Computed values

Q: What does r2SCAN+D3(BJ) give for Ta2TiMoS8 (Pmm2, orthorhombic)?
A: The volume per atom is 19.0 A^3/atom.

Task: estimate the PBEsol result for PbHg2Zn2S5 (Imm2, orthorhombic).
Answer: volume per atom 24.1 A^3/atom

Q: What does PBE give for MnP-type NiGe?
A: The volume per atom is 13.7 A^3/atom.
Measurements on it find a volume of 13.40 Å³/atom (diffraction).

Task: estimate the PBE+D3+SOC result for trigonal Te.
Answer: volume per atom 33.9 A^3/atom
Experiment gives it a volume of 33.77 Å³/atom (diffraction).

Task: estimate the PBE result for Ti6TaVC4 (Cm) (at 9 GPa).
Answer: volume per atom 12.4 A^3/atom

Task: estimate the PBEsol result for FeB (Pnma, orthorhombic).
Answer: volume per atom 7.7 A^3/atom
When FeB (Pnma) is measured, the volume is 8.23 Å³/atom (300 K, diffraction).

Q: What does PET-OMat-S (machine-learned potential) give for Cd3Zn (Pm-3m, cubic)?
A: The volume per atom is 21.2 A^3/atom.

Task: estimate the PET-OMat-S (machine-learned potential) result for Pt4AgZnIn2 (P4/mmm, tetragonal).
Answer: volume per atom 16.7 A^3/atom